Computed values

compound & space group & case & method & result & measured \\
\hline
rock-salt PbTe & Fm$\bar{3}$m & - & PBEsol & lattice constant a 6.443 Å; density 8.314 g/cm³; mean distance to the nearest neighbour 3.222 Å & a = 6.44 Å (NaCl type (B1)), density = 8.2379 g/cm³ (single crystal, 303.2 K) \\
NiCu & P4/mmm & on the lattice of AuCu & PBE & longitudinal speed of sound in a polycrystal 2.681 km/s; transverse speed of sound in a polycrystal 1.629 km/s; elastic Debye temperature 217.3 K & - \\
YAlBN$_{3}$ & P3m1 & - & HSEsol & calculated smallest direct gap 2.955 eV & - \\
Al$_{3}$SbAs$_{2}$ & P3m1 & sheared by +4.5% between the [11$\bar{2}$0] and [1$\bar{1}$00] axes & r²SCAN & calculated band gap 0.73 eV & - \\
NiAs-type SnCu & P6$_{3}$/mmc & under 3 GPa & PBEsol & volume 17.8 Å³ per atom & SnCu (P63/mmc) at ambient pressure: volume = 19.33 Å³/atom (diffraction) \\
Bi1 Ge1 Sb1 Te4 & R-3m & -1% axial strain in the [1-100] direction & rVV10 & lattice constant a 4.371 Å; lattice constant c 83.68 Å; density 6.544 g/cm³; mean distance to the nearest neighbour 3.063 Å; shortest distance from Te to its first shell of neighbours 3.049 Å; longest distance from Te to its first shell of neighbours 3.314 Å & - \\
WMo$_{3}$ & Cmmm & uniaxially strained by -1.5% along [010] & PBEsol & longest distance from W to its first shell of neighbours 2.739 Å; mean transverse strain 0.493 % & - \\
SrHfO3 & P4/mbm & -4.5% biaxial strain in the (110) plane & PBE0@PBE & calculated smallest direct gap 6.111 eV & SrHfO3 (Pnma): band gap = 6.1 eV (film, spectroscopic ellipsometry) \\